Q: What does r2SCAN+SOC give for BaScCuTe3 (Cmcm, #63)?
A: The calculated smallest direct gap is 0.590 eV.

Task: estimate the DFT-HSE06 result for CuSiAsS (R3m).
Answer: mean electron mass 0.26 electron masses

Task: estimate the DFT-HSE06 result for Mn4Pd3Ni (P4/mmm, #123).
Answer: net moment 2.38 μB per atom

Task: estimate the DFT-r2SCAN result for B6As5N (P31m, #157).
Answer: mean electron mass 0.32 electron masses

Q: What does DFT-HSE06 give for CaScCu2Si2 (P-3m1, #164)?
A: The bulk modulus is 79 GPa.

Q: What does DFT-r2SCAN give for Ti2VSi2 (P4/mbm, #127) (uniaxial [110] strain of +1%)?
A: The mean transverse strain is -0.275 %.

Task: estimate the GAM result for Ni3Sn4 (C2/m, #12).
Answer: density of states within about 0.2 eV of the Fermi level 0.434 states/eV per atom

Task: estimate the DFT-r2SCAN result for MgHg2Zn2S5 (R3m, #160).
Answer: energy of formation -0.79 eV per atom

Q: What does DFT-HSE06 give for Hf2WPd (P4/mmm, #123) (uniaxial [110] strain of +4.5%)?
A: The volume is 18.6 Å³ per atom.

Q: What does DFT-PBEsol give for CaCu (Pm-3m, #221)?
A: The density of states within about 0.2 eV of the Fermi level is 0.734 states/eV per atom, the mean Fermi velocity is 6.126 10⁵ m/s, the Drude plasma energy (mean over directions) is 6.430 eV and the resistivity times mean free path, ρλ (mean over directions) is 8.603 10⁻¹⁶ Ω m².

Q: What does DFT-PBEsol give for Ti3TaN (Pm-3m, #221)?
A: The volume is 14.1 Å³ per atom.

Q: What does DFT (LDA) give for rock-salt magnesium selenide (Fm-3m, #225) (uniaxial [001] strain of +3.6%, laterally clamped)?
A: The lowest optical phonon at the zone centre (negative if imaginary) is 122.5 cm⁻¹, the mean electronic relative permittivity is 6.743, the long-wavelength refractive index (mean over directions) is 2.597 and the birefringence (extraordinary less ordinary index) is 0.023.
When unstrained MgSe (rock salt, Fm-3m) is measured, the refractive index is 2.44 (at 589 nm). When unstrained MgSe (rock-salt, Fm-3m) is measured, the electronic permittivity is 5.95.

Task: estimate the rVV10 result for Nb2Mo2SSe7 (P3m1, #156).
Answer: volume 21.8 Å³ per atom

Q: What does MGGAC give for CdHg3H4Br4 (P1, #1)?
A: The mean electron mass is 0.58 electron masses.

Task: estimate the SevenNet-l3i5 (machine-learned potential) result for SrMgAgSn2 (I-4m2) (+3% uniaxial strain along [001], other dimensions held).
Answer: lowest optical phonon at the zone centre (negative if imaginary) 18.76 cm⁻¹

Task: estimate the DFT-r2SCAN result for Al3Se2S2 (C2/m, #12).
Answer: mean distance from Al to its 6 nearest neighbours 2.538 Å

Q: What does MACE-MPA-0 (machine-learned potential) give for Ru5Pt (P-6m2)?
A: The lowest optical phonon at the zone centre (negative if imaginary) is 68.75 cm⁻¹.

Q: What does r2SCAN+D3(BJ)-ATM give for TiZrSn2Bi2 (P4mm)?
A: The density of states within about 0.2 eV of the Fermi level is 0.485 states/eV per atom.

Task: estimate the DFT-r2SCAN result for LiKSO4 (I-4, #82) (remark: doubtful: two programs disagree under PBEsol).
Answer: lowest optical phonon at the zone centre (negative if imaginary) -28.68 cm⁻¹

Q: What does DFT-r2SCAN give for BaCu2O2 (I41/amd, #141)?
A: The lowest optical phonon at the zone centre (negative if imaginary) is 50.01 cm⁻¹, the mean electronic relative permittivity is 5.543 and the long-wavelength refractive index (mean over directions) is 2.354.

Task: estimate the DFT-r2SCAN result for In2TeMoO8 (Cmmm, #65).
Answer: energy of formation -1.67 eV per atom

Q: What does DFT-r2SCAN give for CsRbOsO4 (I-4, #82)?
A: The volume is 26.9 Å³ per atom.

Q: What does optPBE-vdW give for Sr2Mg2SiGe (P4mm, #99)?
A: The energy of formation is -0.52 eV per atom.

Q: What does DFT-r2SCAN give for NbCo5 (F-43m, #216) (P = 6 GPa)?
A: The net moment is 1.24 μB per atom.

Task: estimate the DFT-r2SCAN result for MgIn2Se4 (magnesium indium selenide) (I-42m, #121).
Answer: energy of formation -0.92 eV per atom

Q: What does DFT-PBEsol give for Li2Ga2Se3Te (C2) (-1% biaxial strain in the (010) plane)?
A: The lowest optical phonon at the zone centre (negative if imaginary) is 59.03 cm⁻¹, the mean electronic relative permittivity is 6.494 and the long-wavelength refractive index (mean over directions) is 2.548.

Q: What does MACE-MPA-0 (machine-learned potential) give for LaCoAl (C2/m)?
A: The volume is 20.1 Å³ per atom.

Task: estimate the PET-MAD-S 1.6 (machine-learned potential) result for ZnAl2Te4 (zinc aluminum telluride) (P-42m, #111).
Answer: volume 30.8 Å³ per atom

Task: estimate the DFT-r2SCAN result for β-cristobalite silica (I-42d, #122) ([110]–[001] shear strain: +2.4%) (remark: without LO-TO splitting).
Answer: top optical phonon 1138 cm⁻¹
Experimentally, unstrained SiO2 (P42/mnm) has a highest zone-centre phonon of 966.2 cm⁻¹ (Raman).

Task: estimate the GW (G0W0 from HSE06) result for ScAlO3 (scandium aluminate) (Pm-3m, #221).
Answer: calculated band gap 3.49 eV

Q: What does DD-r2SCANH+SOC give for BeAg2SnS4 (I-42m)?
A: The calculated band gap is 1.80 eV.

Q: What does SevenNet-0 (machine-learned potential) give for Be2Zn3CdTe6 (P1, #1)?
A: The energy of formation is -0.44 eV per atom.